DFT results

## ilmenite-type SnZnO₃ (space group R3̄), +3% equibiaxial strain in (0001)
SevenNet-l3i5 (machine-learned potential) results
volume: 12.3 Å³ per atom

## orthorhombic AsNO (space group I2₁2₁2₁)
DFT-r2SCAN results
volume: 14.9 Å³ per atom

## ZnPdPtSi2 (space group C2)
PET-OMat-S (machine-learned potential) results
volume: 16.4 Å³ per atom

## monoclinic TiWN (space group C2/m)
r2SCAN+SOC results
volume: 12.1 Å³ per atom

## rhombohedral Ga₃InGe₄O₁₄ (space group R3̄m)
DFT-r2SCAN results
volume: 9.8 Å³ per atom

## tetragonal VNi₂AgS₄ (space group P4̄2m), [110] axis strained uniaxially by +2.4%
DFT-r2SCAN results
volume: 20.8 Å³ per atom

## monoclinic TiTaSi₄ (space group Cm)
DFT-r2SCAN results
volume: 15.8 Å³ per atom

## VF5 (space group P4/n)
HSE06+D3 results
remark: doubtful: two programs disagree under rVV10
volume: 14.8 Å³ per atom
experiment: VF5 (Pnma): volume = 14.16 Å³/atom (diffraction)

## tetragonal Ga₂ZnMgSr (space group I4̄m2), pressurized to 1 GPa
WC results
volume: 21.2 Å³ per atom

## trigonal TiHfSe₂Te₂ (space group P3m1)
DFT (LDA) results
volume: 23.9 Å³ per atom

## trigonal GaIn₃B₂P₆ (space group P3m1)
PET-OMat-S+D3(BJ) (machine-learned potential) results
volume: 19.6 Å³ per atom

## tetragonal NbSr₂O₄ (space group I4/mmm), pressurized to 10 GPa
DFT-PBEsol results
volume: 13.5 Å³ per atom

## GaSBr (space group C2/m)
PET-OMat-S+D3(BJ) (machine-learned potential) results
volume: 25.9 Å³ per atom

## IrSbTe (space group P213)
DFT-PBEsol results
volume: 21.9 Å³ per atom

## ilmenite SnCdO₃
DFT-r2SCAN results
volume: 13.0 Å³ per atom

## cubic Al₄AgCa (space group F4̄3m)
DFT-PBEsol results
volume: 19.3 Å³ per atom

## monoclinic Si₆CSn₂Ge₃ (space group C2)
DFT-PBEsol results
volume: 20.5 Å³ per atom

## triclinic IBr₃ (space group P1̄), pressurized to 1 GPa
PET-OMAD-S+D3(BJ) (machine-learned potential) results
volume: 29.3 Å³ per atom

## orthorhombic AlSc₂P (space group Cmcm)
PET-OMat-S (machine-learned potential) results
volume: 20.0 Å³ per atom

## tetragonal TiZr₂Mg (space group P4/mmm)
LAK results
volume: 22.6 Å³ per atom

## NbTiGe (space group I4/mmm)
PET-OMat-S (machine-learned potential) results
volume: 16.6 Å³ per atom

## CsZnInCl6 (space group P312)
DFT-PBEsol results
volume: 31.1 Å³ per atom

## rhombohedral RhKSe₂ (space group R3̄m)
r2SCAN-L results
volume: 23.1 Å³ per atom

## rhombohedral Hg₂Li₂PSb (space group R3m), [11̄00] axis strained uniaxially by -1.5%
HISS+SOC results
volume: 21.2 Å³ per atom

## tetragonal Ag₂RhMg₃ (space group P4/mmm)
PET-MAD-S 1.6 (machine-learned potential) results
volume: 16.7 Å³ per atom

## zinc-blende CdS
Stillinger-Weber (force field) results
volume: 24.8 Å³ per atom
experiment: volume = 24.81 Å³/atom (diffraction)

## trigonal AlSiP (space group P3m1), -1.5% equibiaxial strain in (0001)
rSCAN results
volume: 20.0 Å³ per atom

## orthorhombic ZnMgSSe (space group Pmm2), +2% equibiaxial strain in (001)
CHGNet 0.3.0 (machine-learned potential) results
volume: 23.5 Å³ per atom

## Y2CoNiB2N2 (space group P-4m2)
DFT-r2SCAN results
volume: 11.2 Å³ per atom

## Ag3TaSSe3 (space group R3m)
MACE-MPA-0+D3(BJ) (machine-learned potential) results
volume: 28.7 Å³ per atom

## In4Al2NSbAs4 (space group Pm), +0.5% uniaxial strain along [100]
PBE0-1/3 results
volume: 24.7 Å³ per atom

## hexagonal NiNbAs (space group P6̄2m)
DFT-r2SCAN results
volume: 14.2 Å³ per atom